Calculations on CClN [I4mm] (at 4 GPa) with optB86b-vdW yield a theoretical smallest direct gap of 4.269 eV.
With mBJ, we obtain for LaScO2Se [Cmcm] ([100] axis strained by +3.6%, remaining dimensions unchanged) a theoretical smallest direct gap of 2.817 eV.
With HISS, we obtain for C12H10N2Te2 [P1] (under an applied pressure of 1.5 GPa) a theoretical smallest direct gap of 2.625 eV.
Calculations on Li3TaSSe3 [R3m] with HSE06 yield a theoretical smallest direct gap of 3.998 eV.
Calculations on Cs2NaCoC6N6 [Fm-3m] with rSCAN yield a theoretical smallest direct gap of 4.840 eV.
With DD-PBE0, we obtain for K2Ge2F4ICl [Pm] a theoretical smallest direct gap of 5.571 eV.
Calculations on PtS [P42/mmc] (-1.5% biaxial strain in the (001) plane) with HSE06@PBE yield a theoretical smallest direct gap of 1.518 eV. In the lab, unstrained PtS (P42/mmc) shows an optical gap of 0.8 eV (298 K).
With HSE06, we obtain for Ba2Ag4Sn2SeS5Te2 [P1] a theoretical smallest direct gap of 1.294 eV.
Calculations on C18H15ClF3NO [P1] with r2SCAN+rVV10 yield a theoretical smallest direct gap of 3.728 eV.
Calculations on C4H12Ag2N4O8Pt [P21/c] (at 1 GPa) with r2SCAN+D3(BJ) yield a theoretical smallest direct gap of 1.517 eV.
Calculations on SC16 GaAs (+2% axial strain in the [110] direction) with HISS yield a theoretical smallest direct gap of 0.246 eV, a strain energy per atom of 3.709 meV per atom and a uniaxial stress (+ tensile, − compressive) of 2.781 GPa. When unstrained GaAs (F-43m) is measured, the band gap is 1.42 eV (298 K, direct).
With PBEsol, we obtain for BaLaS2F [P4/nmm] a theoretical smallest direct gap of 0.335 eV.
Calculations on MgCd2SnS4 [Imm2] with HSE06 yield a theoretical smallest direct gap of 0.691 eV and a median optical excitation energy of 4.877 eV.
With HSE06, we obtain for ordered Ir2Te1.25S1.75 [P1] (biaxially strained by -2.4% in the (001) plane) a theoretical smallest direct gap of 0.572 eV and a median optical excitation energy of 3.268 eV.
With HSE06, we obtain for Ga2Te5 [I4/m] (+3.38% shear strain between [001] and [100]) a theoretical smallest direct gap of 1.688 eV, a strain energy per atom of 1.628 meV per atom and a shearing stress (τ) of 0.475 GPa. Experiment gives Ga2Te5 (I4/m) a smallest direct gap of 1.36 eV (film, optical absorption corrected for scattering).
Calculations on Mg2SnZnO4 [P2/m] (under an applied pressure of 4 GPa) with BLYP+D3 yield a theoretical smallest direct gap of 1.353 eV.
Calculations on Cu2Ga4S6IBr [P1] (at 4.5 GPa) with HSE06 yield a theoretical smallest direct gap of 2.390 eV.
With evGW0@PBEsol, we obtain for Tl6WO12 [R-3] a theoretical smallest direct gap of 0.893 eV.
Calculations on Sr2Y2O2S3 [C2/m] with HSE06 yield a theoretical smallest direct gap of 3.490 eV.
Calculations on SbGa3Se4Te2 [Cm] (+0.8% axial strain in the [100] direction) with GW (G0W0 from PBEsol) yield a theoretical smallest direct gap of 1.834 eV.
Calculations on In5Ga3P4As4 [Cm] (+0.5% biaxial strain in the (010) plane) with B3LYP yield a theoretical smallest direct gap of 1.209 eV.
With HSE06@PBE, we obtain for vacancy-ordered double perovskite Cs2SnCl6 a theoretical smallest direct gap of 4.028 eV. Experiment gives Cs2SnCl6 (Fm-3m) a band gap of 3.9 eV (vacancy-ordered double perovskite).
With B1WC, we obtain for ZrO3 [Cmcm] (under an applied pressure of 4.5 GPa) a theoretical smallest direct gap of 4.793 eV.
Calculations on C14H14N4O6 [P-1] (under an applied pressure of 3 GPa) with GW (G0W0 from PBE) yield a theoretical smallest direct gap of 4.286 eV.
Calculations on ordered Mg0.25Hg0.5Zn0.25Te [P-4m2] (+1% axial strain in the [001] direction) with r²SCAN yield a theoretical smallest direct gap of 0.724 eV.
Calculations on Lu3CuO6 [P-1] (+1.5% uniaxial strain along [010]) with HSE06 yield a theoretical smallest direct gap of 2.169 eV.
Calculations on AgSnTlS3 [Cmcm] with MS2 yield a theoretical smallest direct gap of 0.608 eV.
With PBEsol, we obtain for Ti3Pt4Bi4 [I-42m] (biaxially strained by -1% in the (100) plane) a theoretical smallest direct gap of 0.854 eV.
Calculations on Cs5AgO2Te [P4/mmm] with r²SCAN yield a theoretical smallest direct gap of 1.415 eV.
With r2SCAN0, we obtain for Ga4AlBAs6 [P3m1] a theoretical smallest direct gap of 1.620 eV.
With HSE06+D3, we obtain for CO2 [P4_2/mnm] a theoretical smallest direct gap of 8.740 eV, a GH of 2.70 GPa, a Young's modulus (Voigt–Reuss–Hill average) of 7.08 GPa, a single-crystal elastic constant C11 of 6.37 GPa, a single-crystal elastic constant C12 of 5.83 GPa and a single-crystal elastic constant C13 of 5.49 GPa. Experimentally, CO2 (solid, Pa-3) has a Young's modulus of 13.12 GPa (80 K).
Calculations on YHCl2 [P6_3/mmc] ([1-100] axis strained by +1%, remaining dimensions unchanged) with GLLB-SC yield a theoretical smallest direct gap of 6.959 eV.